| Compound | Space group | Functional | Result | experiment |
|---|---|---|---|---|
| monoclinic In5Sn | C2/m | r²SCAN | closest In–In contact distance 3.06 Å; shortest In–Sn bond length 3.07 Å | - |
| tetragonal KN3 | - | r²SCAN | rigidity modulus 14.0 GPa; Young's modulus E 35.2 GPa; Poisson's coefficient ν 0.26; ρ 2.06 g/cm³; bulk modulus under hydrostatic loading 23.7 GPa; elastic anisotropy (universal index) 0.38 | density 2.04 g/cm³ (body-centred tetragonal), bulk modulus 18.6 GPa (powder, X-ray equation of state) |
| C10H22MnN4O16P4 | P-1 | r2SCAN+U+rVV10 | number of 2p electrons per nitrogen atom in filled states 3.2; N 2p-band center vs. VBM (occupied states) -6.93 eV; number of 1s electrons per hydrogen atom in filled states 0.5; H 1s-band center vs. VBM (occupied states) -7.83 eV; number of 3d electrons per manganese atom in filled states 5.2; Mn 3d-band center vs. VBM (occupied states) -1.90 eV | - |
| tetragonal Pt2RhIn | I-4m2 | r²SCAN | imaginary dielectric function ε2 (interband only) at 3 eV 15; imaginary dielectric function ε2 (interband only) at 5 eV 5.6 | - |
| tetragonal AgAu5Zn | P4/mmm | r²SCAN | shortest Au–Zn bond length 2.62 Å; shortest Ag–Au bond length 2.88 Å | - |
| Ba2Bi2S5 | C2/m | HSE06 | theoretical minimum direct energy gap 2.07 eV; theoretical band gap with SOC 1.29 eV; theoretical direct gap Eg,dir with spin-orbit coupling included 1.31 eV | - |
| trigonal La2Ni4InAl | P-3m1 | r²SCAN | unscreened Drude plasma energy 4.28 eV; minimum unscreened ħω_p over polarizations 3.23 eV; lowest plasmon energy 12.31 eV; −ε′/ε″ (633 nm) 0.22; αs (opaque sample) 41 %; luminous transmittance of a 10 nm thick film 30 % | - |
| RaMoO4 | I41/a | r²SCAN | electric field gradient Vzz at O 1.95 ×10²¹ V/m²; O-site field-gradient asymmetry parameter 0.29; magnitude of the O quadrupole coupling constant 1.21 MHz; highest nuclear quadrupole resonance frequency of oxygen 0.357 MHz | - |
| triclinic CrPd6Pt2 | P-1 | r²SCAN | elastic modulus c11 294 GPa; elastic modulus c12 158 GPa; elastic modulus c13 140 GPa; elastic modulus c22 273 GPa; elastic modulus c23 159 GPa; elastic modulus c33 278 GPa | - |
| monoclinic NaScAt4 | P2/m | r2SCAN+rVV10 | electron effective mass along [010] 0.39 m0 | - |
| orthorhombic Th2Zn2In | Cmmm | r²SCAN | number of 6d electrons per thorium atom in filled states 3.3; centroid of the occupied Th 6d PDOS (EF = 0) -1.80 eV; number of 5f electrons per thorium atom in filled states 0.4; centroid of the occupied Th 5f PDOS (EF = 0) -1.15 eV; number of 3d electrons per zinc atom in filled states 9.9; centroid of the occupied Zn 3d PDOS (EF = 0) -7.31 eV | - |
| Tl2Cu3(AsF6)F6 | R-3m | r2SCAN+U+rVV10 | modulus of the Cu atomic spin moment with SO coupling 0.54 μ_B; net spin moment μS from a spin-orbit calculation 2.00 μB per formula unit | - |